DFT results

When a V(Te)⁰ center (site 4 of 4) in BiSb₃Se₂Te₄ (space group Cm, No. 8) (simulation box of 30 atoms) is calculated with PBE0@PBE, the calculated widest gap near the Fermi level is 0.882 eV and the calculated gap between filled and empty levels is 0.882 eV.
We ran HSE03 on a Mn(Li) center (site 1 of 2) in Li₂ScInO₄ (space group I4̄m2, No. 119) (sublattice concentration 1/8) (remark: doubtful: the moment doesn't fit the electron count, so bands are partly filled on this k-mesh) and found that its calculated widest gap near the Fermi level is 2.020 eV, its calculated gap between filled and empty levels is 0.000 eV, its net spin moment of the cell is 5 μB and its largest spin moment on one atom is 4.208 μB.
When an As(S) center (site 2 of 2) in Na₂AgIn₃S₆ (space group C2/m, No. 12) (sublattice concentration 1/18) is calculated with GGA-PBEsol, the calculated widest gap near the Fermi level is 0.552 eV and the calculated gap between filled and empty levels is 0.000 eV.
We ran DFT-LDA on a Tiᵢ⁰ center in TiSiC₂ (space group R3m, No. 160) (simulation box of 28 atoms) and found that its calculated widest gap near the Fermi level is 0.298 eV and its calculated gap between filled and empty levels is 0.000 eV.
When vanadium incorporated on the Zr sublattice in cubic BaZrO₃ (sublattice concentration 1/8) is calculated with optB88-vdW, the calculated widest gap near the Fermi level is 1.615 eV and the calculated gap between filled and empty levels is 0.183 eV. When undoped BaZrO3 (cubic perovskite, Pm-3m) is measured, the band gap is 5.33 eV.
When a Mg(V)⁰ center in LiMgVO₄ (space group Cmcm, No. 63) (simulation box of 28 atoms) is calculated with PBEsol+U, the calculated widest gap near the Fermi level is 2.675 eV and the calculated gap between filled and empty levels is 0.000 eV. Experiment gives undoped LiMgVO4 (Cmcm) a band gap of 3.43 eV (powder, UV-Vis diffuse reflectance).
We ran HSEsol on a V(Mg)⁰ center in MgZn₂O₃ (space group I4̄m2, No. 119) (biaxially strained by -2.4% in the (001) plane, cell of 30 atoms) and found that its calculated widest gap near the Fermi level is 2.394 eV, its calculated gap between filled and empty levels is 0.000 eV, its net spin moment of the cell is 2 μB and its largest spin moment on one atom is 0.348 μB. Experiment gives MgZn2O3 (alloy, P63mc) a band gap of 3.99 eV (film, optical transmission).
When a V(Hf)⁰ center (site 2 of 2) in HfTiO₄ (space group Cm, No. 8) (simulation box of 36 atoms) is calculated with B3LYP, the calculated widest gap near the Fermi level is 2.089 eV, the calculated gap between filled and empty levels is 1.085 eV, the net spin moment of the cell is 4 μB and the largest spin moment on one atom is 0.715 μB. When HfTiO4 (orthorhombic, Pbcn) is measured, the optical gap is 3.42 eV (film, as deposited, indirect allowed transition, XPS Hf:Ti 0.48:0.52, optical absorption).
When Ge₃Si (space group P3m1, No. 156) is calculated with MS2, the calculated widest gap near the Fermi level is 0.484 eV and the calculated gap between filled and empty levels is 0.484 eV.
We ran rev-vdW-DF2 on Nb substituting for Mo (next to 6 Se) in MoSeTe (space group P-6m2) (1 in 8) (remark: doubtful) and found that its calculated widest gap near the Fermi level is 0.530 eV.
When a Cu(Zn) center (site 1 of 5) in MgZn₅O₆ (space group Cm, No. 8) (sublattice concentration 1/15) is calculated with HSE06 hybrid DFT, the calculated widest gap near the Fermi level is 2.741 eV, the calculated gap between filled and empty levels is 2.741 eV, the net spin moment of the cell is 1 μB and the largest spin moment on one atom is 0.769 μB.
We ran MS2 on CoMgCr4O8 (space group F-43m) (remark: not the ground state) and found that its calculated widest gap near the Fermi level is 1.822 eV and its calculated gap between filled and empty levels is 1.822 eV.
We ran HSE06@PBE on novgorodovaite (CaCH₂O₃Cl) and found that its calculated widest gap near the Fermi level is 5.231 eV and its calculated gap between filled and empty levels is 5.231 eV.
We ran DFT-LDA on a V(S)⁰ center (4-fold site) in NiGa₂S₄ (space group C2/m, No. 12) (simulation box of 28 atoms) and found that its calculated widest gap near the Fermi level is 0.355 eV and its calculated gap between filled and empty levels is 0.000 eV. Measurements on undoped NiGa2S4 (trigonal layered, P-3m1) find an optical gap of 1.5 eV (single crystal, reflectance with Kramers-Kronig analysis).
When S substituting for Se in Hg4Te3Se (space group P-43m) (1 in 4) is calculated with HSE06 hybrid DFT, the calculated widest gap near the Fermi level is 0.210 eV and the calculated gap between filled and empty levels is 0.210 eV.
When a Se(I) center (next to 6 Na) in KNa₃I₄ (space group Pm3̄m, No. 221) (sublattice concentration 1/16) is calculated with DFT-LDA, the calculated widest gap near the Fermi level is 3.133 eV and the calculated gap between filled and empty levels is 0.000 eV.
When a Te(Cl) center (9-fold site) in BaSrF₂ClI (space group Pm, No. 6) (Te doping level: 12.5%) is calculated with HSE06+D3(BJ)-ATM, the calculated widest gap near the Fermi level is 2.915 eV, the calculated gap between filled and empty levels is 1.462 eV, the net spin moment of the cell is 1 μB and the largest spin moment on one atom is 0.565 μB.
When willemite-II Si₃N₄ is calculated with r2SCAN meta-GGA, the calculated widest gap near the Fermi level is 4.761 eV and the calculated gap between filled and empty levels is 4.761 eV. In the lab, Si3N4 (amorphous) shows a band gap of 5.0 eV (298 K).
We ran HSE06@PBE on SnS₂ (space group Fd3̄m, No. 227) and found that its calculated widest gap near the Fermi level is 2.021 eV and its calculated gap between filled and empty levels is 2.021 eV. In experiments on SnS2 (P-3m1), the band gap is 2.2 eV (n-type).
When 4H-SiC (with +1% equibiaxial strain applied parallel to (0001)) is calculated with GFN1-xTB (tight binding), the calculated widest gap near the Fermi level is 2.315 eV and the calculated gap between filled and empty levels is 2.315 eV. Experiment gives unstrained SiC (4H, P63mc) a band gap of 3.23 eV (300 K).
When α-Al₂O₃ (space group R3̄c, No. 167) is calculated with HSE06@PBE, the calculated widest gap near the Fermi level is 7.688 eV and the calculated gap between filled and empty levels is 7.688 eV. Experiment gives it a band gap of 8.8 eV (α, direct).
When Al substituting for Ge (site 2 of 3) in SiGe5C6 (space group P31m) (20% Al) is calculated with GFN1-xTB (tight binding), the calculated widest gap near the Fermi level is 0.532 eV and the calculated gap between filled and empty levels is 0.000 eV.
When CdZnAl₄O₈ (space group F4̄3m, No. 216) is calculated with PBE0@PBE, the calculated widest gap near the Fermi level is 5.752 eV and the calculated gap between filled and empty levels is 5.752 eV.
When a neutral Zn vacancy (site 2 of 4) in Zn4S3Se (space group P3m1) (32-atom cell) is calculated with GGA-PBEsol, the calculated widest gap near the Fermi level is 1.760 eV and the calculated gap between filled and empty levels is 0.000 eV.